DFT results

r2SCAN gives orthorhombic TiRuNiZn [Pmmm, No. 47] (at the lattice parameters of ScRuNiZn) a mean distance to the closest neighbouring atom of 2.633 Å and a mean bond length between the Ti site and its 14 nearest neighbours of 2.811 Å.
PET-OMat-S (machine-learned potential) predicts that rhombohedral HgGa<sub>4</sub>Bi<sub>4</sub>Te [R3m, No. 160] has a compression modulus of 35 GPa.
SevenNet-0 (machine-learned potential) predicts that orthorhombic YScB<sub>4</sub> [Immm, No. 71] (remark: without LO-TO splitting) has a top zone-centre optical mode of 684 cm^-1.
PBEsol+U gives tetragonal YVSe<sub>4</sub> [I4<sub>1</sub>/a, No. 88] a directionally averaged hole effective mass (harmonic mean) of 0.996 m₀.
HSE06 gives monoclinic Ca<sub>6</sub>Se<sub>3</sub>S<sub>2</sub> [C2/m, No. 12] a Γ-point frequency of the computational cell's topmost phonon branch of 254.3 cm^-1 and an energy of mixing ΔE<sub>mix</sub> (reference states: Ca<sub>6</sub>S<sub>5</sub> and Ca<sub>6</sub>Se<sub>5</sub>, both in space group C2/m) of 6.766 meV atom⁻¹.
r2SCAN gives monoclinic Ag<sub>3</sub>Zn<sub>2</sub> [C2/m, No. 12] an atomic volume of 15.9 Å3/atom.
PBEsol gives CuAgZnSiSTe3 [P1] (+1.6% biaxial strain in the (001) plane, other dimensions held) a strain energy E<sub>s</sub> of 4.819 meV atom⁻¹ and a ⟨σ<sub>∥</sub>⟩ (tension positive) of 1.858 GPa.
MS1 gives cubic NiPtGe [F-43m, No. 216] (at the lattice parameters of PdPtGe) a magnetic moment of 0.15 Bohr magnetons per atom.
PET-OMAD-S (machine-learned potential) gives tetragonal ZrAgGa<sub>2</sub> [P4/mmm, No. 123] an E<sub>f</sub> of -0.44 eV per atom.
optPBE-vdW gives PdAu2Cu9 [P-3m1] an atomic volume of 13.5 Å3/atom.
HSE06 predicts that tetragonal ScZrO [P4/nmm, No. 129] (remark: without LO-TO splitting) has a top zone-centre optical mode of 422 cm^-1.
PBEsol gives tetragonal CsCuI<sub>2</sub> [P4/nmm, No. 129] a lowest Γ-point phonon frequency excluding acoustic modes (imaginary reported as negative) of -27.59 cm^-1.
PET-OMat-S (machine-learned potential) gives tetragonal LaSc<sub>4</sub> [I4/mmm, No. 139] an atomic volume of 27.0 Å3/atom.
SevenNet-l3i5 (machine-learned potential) gives rhombohedral Na<sub>3</sub>CdF<sub>6</sub> [R3, No. 146] a Voigt–Reuss–Hill shear modulus of 14.25 GPa, a modulus of elasticity (Hill average) of 38.01 GPa, a c<sub>11</sub> of 61.47 GPa, a c<sub>12</sub> of 34.30 GPa, a c<sub>13</sub> of 29.13 GPa and a c<sub>33</sub> of 43.53 GPa.
r2SCAN predicts that tetragonal PdAu<sub>2</sub>In [P4/mmm, No. 123] has an atomic volume of 17.5 Å3/atom.
HSE06+D3(BJ) predicts that monoclinic Te<sub>4</sub>Sb<sub>3</sub>AsI<sub>4</sub> [Cm, No. 8] has a directionally averaged hole effective mass (harmonic mean) of 0.405 m₀, a Γ-point frequency of the computational cell's topmost phonon branch of 205.3 cm^-1 and an energy of mixing ΔE<sub>mix</sub> (reference states: TeAsI and TeSbI, both in space group P21/m) of 3.095 meV atom⁻¹.
r2SCAN predicts that CsCl-type rhodium aluminide (biaxial ε<sub>∥</sub> = -3%, (110) plane) has a mean density of states in a window of roughly ±0.2 eV centred on E<sub>F</sub> of 0.274 states/eV per atom, an average v<sub>F</sub> of 5.610 10⁵ m/s, a strain energy E<sub>s</sub> of 33.89 meV atom⁻¹ and a ⟨σ<sub>∥</sub>⟩ (tension positive) of -14.64 GPa.
CAM-B3LYP predicts that Cs2S [Fm-3m] has a calculated E<sub>gap</sub> of 5.40 eV.
PBEsol gives tetragonal YZrGe [P4/nmm, No. 129] an E<sub>f</sub> of -0.78 eV per atom.
HSE06 predicts that tetragonal Cs<sub>2</sub>ZnMgI<sub>2</sub>Br<sub>4</sub> [I4/mmm, No. 139] has a calculated E<sub>gap</sub> of 2.33 eV.
MS-B86bl predicts that orthorhombic Y<sub>2</sub>Mn<sub>4</sub>SnSi<sub>3</sub> [Amm2, No. 38] has an E<sub>f</sub> of -0.49 eV per atom.
MACE-MPA-0 (machine-learned potential) gives monoclinic Cd<sub>3</sub>ZnSe<sub>4</sub> [Cm, No. 8] an atomic volume of 28.5 Å3/atom.
PBEsol predicts that tetragonal Y<sub>3</sub>AgGa<sub>2</sub> [P4/mmm, No. 123] has an atomic volume of 22.3 Å3/atom.
MACE-MPA-0 (machine-learned potential) predicts that Mg2CdTi3Ru3Ir3 [Imm2] has a Voigt–Reuss–Hill shear modulus of 72.15 GPa, a modulus of elasticity (Hill average) of 191.7 GPa, a Γ-point frequency of the computational cell's topmost phonon branch of 321.4 cm^-1, an energy of mixing ΔE<sub>mix</sub> (reference states: MgTiRuIr and CdTiRuIr, both in space group F-43m) of -8.317 meV atom⁻¹, a polycrystalline Poisson's ratio ν (Hill average) of 0.328 and a v<sub>L</sub> (polycrystal) of 5.108 km s⁻¹.
GLLB-SC predicts that trigonal CdZn<sub>3</sub>S<sub>3</sub>Se [P3m1, No. 156] has a directionally averaged hole effective mass (harmonic mean) of 0.410 m₀.
LDA gives cubic W<sub>2</sub>ZnO<sub>4</sub> [Fd-3m, No. 227] an atomic volume of 10.8 Å3/atom.
HSE06 predicts that orthorhombic K<sub>2</sub>PdS<sub>2</sub> [Cmc2<sub>1</sub>, No. 36] has an E<sub>f</sub> of -1.04 eV per atom.
optB86b-vdW gives trigonal BeSe (beryllium selenide) [P-3m1, No. 164] a calculated E<sub>gap</sub> of 2.91 eV. Experimentally, BeSe (F-43m) has a band gap of 4.2 eV.
r2SCAN gives tetragonal LaPt<sub>2</sub>Al<sub>2</sub>B [P4/mmm, No. 123] a ρ<sub>0λ</sub> along c of 24.22 10⁻¹⁶ Ω m².
r2SCAN predicts that Sr2PbO4-type cadmium stannate (+2.25% [001] uniaxial strain) has an atomic volume of 12.8 Å3/atom. In experiments on unstrained Cd2SnO4 (Pbam), the volume is 12.51 Å³/atom (diffraction).
r2SCAN gives rhombohedral SbGaN<sub>2</sub> [R3m, No. 160] (remark: doubtful: it relaxed to a cell whose proportions differ from the given one's by over 8%) a lowest Γ-point phonon frequency excluding acoustic modes (imaginary reported as negative) of -27.59 cm^-1.
PBEsol gives SrLiAs [P-6m2] a compression modulus of 41 GPa.